First-principles data

Heusler Co2FeGe (Fm-3m) / rVV10 / net magnetic moment μ: 1.40 μ_B/atom; vs expt.: saturation moment per atom 1.48 μB (Heusler)
CdI2-type TiCl2 / RPBE / volume per atom: 27.6 Å³/atom
Se3 Zr1 (P2_1/m) / B3LYP (remark: it relaxed far from the starting structure) / lattice parameter a: 5.599 Å / cell parameter along the b axis: 3.831 Å / cell parameter along the c axis: 14.314 Å / interaxial angle β: 93.24 deg; vs expt.: a = 5.411, b = 3.749, c = 9.44 Å (on the paper's own axes)
γ-InSe / r²SCANh / calculated minimum direct band gap: 1.37 eV; vs expt.: smallest direct gap 1.35 eV (rhombohedral)
spinel CdCr2O4 (Fd-3m) / B3LYP / calculated energy band gap: 4.12 eV
gray As (R-3m) / MS2 / volume per atom: 21.0 Å³/atom; vs expt.: volume 21.33 Å³/atom (78 K, diffraction)
wittichenite (BiCu3S3) / BEEF-vdW / calculated energy band gap: 0.87 eV; vs expt.: optical gap 1.4 eV (direct forbidden Tauc fit, optical absorption)
jeppeite (K2Ti6O13), r2SCAN-optimized structure / r²SCAN+DMFT at 600 K, paramagnetic / calculated energy band gap: 4.90 eV; vs expt.: band gap 3.5 eV (powder)
Ba4 Ga5 Li1 Se12 (P-42_1c) / r²SCAN+rVV10 / lattice parameter a: 13.612 Å / cell parameter along the c axis: 6.525 Å; vs expt.: a = 13.591, c = 6.515 Å (93 K, diffraction)
BaCoF4 (Cmc21) / HSE06+D3 / volume per atom: 14.8 Å³/atom; vs expt.: volume 15.02 Å³/atom (diffraction)
β-GaS (P63/mmc) / r2SCAN / volume per atom: 22.5 Å³/atom; vs expt.: volume 21.57 Å³/atom (diffraction)
fluorite-type LaH2 (Fm-3m) / revTPSS / net magnetic moment μ: 0.00 μ_B/atom
D8m Cr5Si3 / r²SCANh / lattice parameter a: 9.362 Å / cell parameter along the c axis: 4.698 Å; vs expt.: a = 9.17, c = 4.636 Å (tetragonal, X-ray diffraction)
Cr1 O3 Sm1 (Pnma) / HSEsol (remark: 4f moments left out) / spin magnetic moment of Cr: 2.37 μB
Pb4(BO3)2(SO4) (P21/c) / HSE06 / ΔEf: -1.70 eV atom⁻¹
half-Heusler HoNiSb / r2SCAN / lattice parameter a: 6.290 Å; vs expt.: a = 6.262 Å (powder)
spinel ZnGa2O4 (Fd-3m) / revTPSS / G_iso: 76.1 GPa / isotropic Young's modulus: 201 GPa / Poisson's ratio (polycrystalline average): 0.319 / elastic stiffness coefficient c11: 248 GPa / elastic stiffness coefficient c12: 153 GPa / elastic stiffness coefficient c13: 153 GPa; vs expt.: Young's modulus 227 GPa (polycrystal)
A-La2O3 / PBEsol / ΔEf: -3.46 eV atom⁻¹; vs expt.: formation enthalpy -1793.7 kJ/mol (A-type, 298 K)
bromellite (BeO) / RPBE / incompressibility: 199 GPa; vs expt.: bulk modulus 210 GPa (bromellite)
rock salt NaF (Fm-3m) / MS2 / ΔEf: -2.70 eV atom⁻¹; vs expt.: formation enthalpy -569 kJ/mol (298 K)
sylvite (KCl) / revPBE+D3 / vL: 3.85 km s⁻¹ / shear sound velocity: 2.17 km s⁻¹ / Debye characteristic temperature: 218 K; vs expt.: longitudinal speed of sound 3.945 km/s (rock salt, 295 K, Hill average from single-crystal elastic constants, ultrasonic pulse), transverse speed of sound 2.19 km/s (isotropic average), Debye temperature 235 K (cubic)
Eu1 Ge1 K1 S4 (P2_1) / HSE06 / volume per atom: 26.7 Å³/atom; vs expt.: volume 25.33 Å³/atom (167 K, diffraction)
Bi12 Ge1 O20 (I23), r2SCAN-optimized structure / HSE06 / calculated energy band gap: 3.62 eV; vs expt.: band gap 3.2 eV
Cu3CdTi4O12 (Im-3) / HSE06 / volume per atom: 10.0 Å³/atom; vs expt.: volume 10.09 Å³/atom (diffraction)
Cl3 Er1 (C2/m) / r²SCAN+D3 / volume per atom: 29.4 Å³/atom
H1 Li1 O1 (P4/nmm) / revPBE+D3 / ΔEf: -1.56 eV atom⁻¹; vs expt.: formation enthalpy -487.6 kJ/mol, or -1.685 eV/atom (SnO type, 298 K)
orthorhombic GdFeO3 / vdW-DF3-opt2 (remark: in its own antiferromagnetic order) / net magnetic moment μ: 0.00 μ_B/atom; vs expt.: saturation moment per atom 0.0098 μB (orthoferrite, in a saturating field, weak ferromagnetic moment of canted antiferromagnet)
Al2 H2 O6 Si1 (Pnma) / revPBE / volume per atom: 8.6 Å³/atom
cubic SnTe / vdW-DF3-opt2 / incompressibility: 44 GPa; vs expt.: bulk modulus 44.7 GPa (cubic, single crystal, 150 K, from single-crystal elastic constants)
Cd1 Cu2 S4 Si1 (Pmn2_1) / vdW-DF3-opt2 / volume per atom: 19.2 Å³/atom; vs expt.: volume 19.24 Å³/atom (diffraction)
HfAg (P4/nmm) / LDA / ΔEf: -0.16 eV atom⁻¹
Bi1 S2 Tl1 (R-3m), geometry from r2SCAN plus rVV10 nonlocal correlation / mTASK / calculated energy band gap: 1.48 eV; vs expt.: band gap 0.4 eV